{"compound": "AlB2P2As", "space_group": "#156", "system": "(11-20) surface, 6.7 Å film", "method": "DFT-PBEsol", "calculated band gap [eV]": 0.27}
{"compound": "ordered MgSn0.5Si0.5O3", "space_group": "#146", "system": "neutral magnesium on the tin site (MgSn), 40-atom cell, from the pure elements", "method": "SevenNet-0 (machine-learned potential)", "defect formation energy [eV]": 0.67}
{"compound": "Fe", "space_group": "#225", "system": "(1 1 1) surface, 11.8 Å film", "method": "DFT-PBEsol", "remark": "doubtful", "mean distance to the nearest neighbour [Å]": 2.362, "distance between the film's outermost nuclei [Å]": 9.703, "shortest distance between two atoms [Å]": 2.340}
{"compound": "Cs4CdAsP", "space_group": "#160", "method": "MACE-MPA-0 (machine-learned potential)", "volume [Å³/atom]": 47.6}
{"compound": "Mg2CdZn3O6 (magnesium cadmium zinc oxide)", "space_group": "#156", "system": "phosphorus-on-oxygen substitution (PO) (site 5 of 6), 1 in 18", "method": "DFT (LDA)", "remark": "doubtful: the moment doesn't fit the electron count, so bands are partly filled on this k-mesh", "net spin moment of the cell [μB]": 1.117, "largest spin moment on one atom [μB]": 0.653}
{"compound": "fcc Cu", "system": "(1 1 1) surface, 10.3 Å film", "experiment": "work function 4.94 eV (single crystal, (111) face, clean surface)", "method": "RPBE", "work function [eV]": 4.45}
{"compound": "NbWSe2Te2", "space_group": "P-6m2", "system": "Sb substituting for W, 1 in 4", "method": "vdW-DF-C09", "remark": "doubtful: it includes the strain energy of another functional's geometry", "substitution energy [eV]": 2.65}
{"compound": "AlSb", "space_group": "F-43m", "system": "(110) surface, 13.1 Å film", "experiment": "electron affinity 3.65 eV (single crystal, (110) face, photoelectric threshold minus gap)", "method": "RPBE", "electron affinity [eV]": 4.18}
{"compound": "ordered InTe0.5Se0.5", "space_group": "#8", "system": "2D slab, 1 layer", "method": "rev-vdW-DF2", "mean electron mass [m_e]": 0.16}
{"compound": "TiSiC2", "space_group": "#160", "system": "nitrogen-on-carbon substitution (NC) (next to 1 Si and 3 Ti), 1 in 14", "method": "DFT-PBE", "remark": "doubtful: it includes the strain energy of another functional's geometry", "substitution energy [eV]": -2.32}
{"compound": "SiGe", "space_group": "P3m1", "method": "SevenNet-0 (machine-learned potential)", "energy of formation [eV/atom]": -0.02}
{"compound": "intermetallic Ni3Ga4", "space_group": "#12", "experiment": "Ni3Ga4 (Ia-3d): volume 13.27 Å³/atom (diffraction)", "method": "PET-OMat-S (machine-learned potential)", "volume [Å³/atom]": 14.6}
{"compound": "Si8C7Ge", "space_group": "#6", "system": "neutral silicon-site vacancy (VSi) (site 4 of 8), 32-atom cell", "method": "DFT-PBE", "mean outward shift of the defect site's first shell of neighbours [Å]": 0.305, "largest shift of a host atom [Å]": 0.454}
{"compound": "Ta2O5 (tantalum oxide)", "system": "(010)-oriented slab, about 13 Å thick, with Se for the outermost O", "method": "DFT-PBE", "work function [eV]": 4.37}
{"compound": "KCu4S3 (potassium copper sulfide)", "space_group": "#123", "system": "selenium-on-sulfur substitution (SeS) (4-fold site), 1 in 12", "method": "DFT-r2SCAN", "substitution energy [eV]": 0.25}
{"compound": "cubic SrF2", "system": "(3 1 1) surface, 8.8 Å film", "experiment": "SrF2 (fluorite, Fm-3m): surface energy 0.42 J/m² (controlled cleavage)", "method": "DFT-PBE", "surface energy [J/m2]": 0.85}